Simulation summary

| Crystal | Symmetry | Case | Method | Remark | Result | experiment |
|---|---|---|---|---|---|---|
| LaTeF | P4/nmm | (100) surface, 10.6 Å film | PBEsol | - | conduction band minimum below the vacuum level 3.1 eV | - |
| NbWSSe3 | P3m1 | neutral W vacancy, 24-atom cell | PBE+D3(BJ) | - | mean outward relaxation of the nearest neighbours around the defect 0.021 Å; largest displacement magnitude among host-lattice atoms 0.116 Å | - |
| Zn₂SeTe(112̄0) surface | P3m1 | d_slab = 6.3 Å | HSE06@PBE | - | calculated direct gap Eg,dir 2.842 eV | bulk ZnSe0.5Te0.5 (alloy, F-43m): band gap 2.12 eV |
| GeSiO4 | Cmmm | (010) surface, 12.3 Å film | PBEsol | - | conduction band minimum below the vacuum level 5.5 eV | - |
| half-Heusler YNiSb | - | neutral nickel antisite on the antimony site (Ni_Sb), relative to the pure elements, supercell of 24 atoms | PBEsol | doubtful | defect formation energy 3.9 eV | - |
| SnSb₂Te₄ | R3̄m | ultrathin sheet, 2-layer-thick film | PBEsol | - | IP 4.8 eV | - |
| HfN(101̄0) surface | P6₃/mmc | d_slab = 5.4 Å | WC | - | calculated band gap 0.0 eV | bulk HfN (Fm-3m): band gap 0 eV (a metal, no gap) |
| 1H-CaAlSi | P-6m2 | (11-20) surface, 6.3 Å film | PBEsol | doubtful: it includes the strain energy of another functional's geometry | surface formation energy 1.1 J/m^2 | - |
| MoSeTe | P6₃mc | chromium on the molybdenum site (Cr_Mo), dopant: Cr, 25% | rev-vdW-DF2 | doubtful | unit-cell parameter a 3.400 Å; lattice constant c 13.41 Å; doped-site bond distance d_avg, averaged over the 6 nearest neighbours 2.548 Å; change in average atomic volume -1.782 % | - |
| rutile TiO₂ | P4₂/mnm | - | LDA | - | cell volume per atom 10 Å³ per atom | volume 10.41 Å³/atom (diffraction) |
| InGaAlP₃(112̄0) surface | P3m1 | d_slab = 5.9 Å | PBEsol | - | mean nearest-neighbor separation 2.369 Å; film thickness t from the outermost nuclear positions 4.659 Å; shortest interatomic distance d_min 2.321 Å | - |
| layered α-LiAlO₂(112̄0) surface | - | d_slab = 8.4 Å | PBEsol | - | conduction band minimum below the vacuum level 2.3 eV | - |
| YSc₅N₆ | P2/m | neutral nitrogen monovacancy (V_N) (site 1 of 4), supercell of 24 atoms | r2SCAN | - | mean outward relaxation of the nearest neighbours around the defect 0.072 Å; largest displacement magnitude among host-lattice atoms 0.086 Å | - |
| SnPbPt₂S₃Se₅ | - | ultrathin sheet | MS2 | - | calculated band gap 0.7 eV | - |
| PbGeAs₂ | Cm | ultrathin sheet, 1L nanosheet | PBE+D3(BJ) | - | mean nearest-neighbor separation 2.572 Å; distance between the outermost atomic planes 5.608 Å; unit-cell parameter a 3.967 Å; b 23.24 Å | - |
| TiW | Cmmm | - | PBE | - | cell volume per atom 16 Å³ per atom | - |
| CdI2-type MgI₂ | P3̄m1 | ultrathin sheet, 1L nanosheet | PW91 | - | CBM effective mass 0.40 m_0 | - |
| GeCrTe3 | - | Al substituting for Cr in a sheet, 16.7% Al | PBEsol | - | IP 5.0 eV | - |
| β-Y₂Si₂O₇ | C2/m | germanium on the silicon site (Ge_Si), 1 of 6 replaced | PBE0@PBE | - | calculated maximum bandgap in the neighbourhood of the Fermi energy 7.355 eV; calculated energy of the lowest unoccupied state relative to the highest occupied state 7.355 eV | - |
| L11 NiCu(112̄0) surface | R3̄m | d_slab = 7.5 Å | MEAM (force field) | - | surface formation energy 1.7 J/m^2 | - |
| MoSTe | R3m | sheet, 2 layers | PBE+D3(BJ) | - | mean nearest-neighbor separation 2.518 Å; distance between the outermost atomic planes 9.761 Å; average interlayer distance d 6.371 Å | - |
| SnSi₂Ge₃(100) surface | I4̄m2 | H-terminated 6.1 Å slab | PBE0@PBE | - | calculated direct gap Eg,dir 2.385 eV | - |
| In7Te10 | R32 | Sb substituting for Te (site 2 of 5), 1 in 20 | PBEsol | - | unit-cell parameter a 14.93 Å; lattice constant c 18.86 Å; doped-site bond distance d_avg, averaged over the 2 nearest neighbours 2.820 Å; change in average atomic volume 1.117 % | - |
| SrAlSi | P6̄m2 | gallium on the silicon site (Ga_Si), 1 of 8 replaced | PW91 | - | substitution energy -0.1 eV | - |